DFT results

* Zn5S4Te [I-4m2]: PET-OMat-S (machine-learned potential) volume per atom 21.9 Å³ per atom
* TaSiAs [P4/nmm], -0.5% biaxial strain in the (001) plane: r2SCAN volume per atom 16.0 Å³ per atom [observed: unstrained TaSiAs (P4/nmm): volume = 16.03 Å³/atom (diffraction)]
* C2NbSi [P63mc], 8 GPa: r2SCAN volume per atom 11.9 Å³ per atom
* titanium molybdenum silicide TiMoSi4 [Amm2]: r2SCAN volume per atom 14.1 Å³ per atom
* O8SiTiZr2 [Cmmm], -3% uniaxial strain parallel to [100]: r2SCAN volume per atom 10.7 Å³ per atom
* ordered Cd0.5Zn0.5Se0.5Te0.5 [P3m1]: PBEsol volume per atom 27.9 Å³ per atom
* cubic I3RbSn: PBEsol volume per atom 46.5 Å³ per atom [observed: I3RbSn (Pnma): volume = 41.84 Å³/atom (diffraction)]
* YSbTe4 [P-6m2]: PBE volume per atom 34.0 Å³ per atom
* NbCoSn intermetallic [F-43m], under biaxial strain of +0.75% in the (001) plane: r2SCAN volume per atom 17.6 Å³ per atom [observed: unstrained NbCoSn (F-43m): volume = 17.57 Å³/atom (diffraction)]
* Mo4SSeTe6 [P3m1]: rev-vdW-DF2 volume per atom 23.7 Å³ per atom
* HfO6Si2 [C222]: PBE volume per atom 17.2 Å³ per atom
* yttrium gallium nitride YGa2N3 [Immm]: PBE volume per atom 11.7 Å³ per atom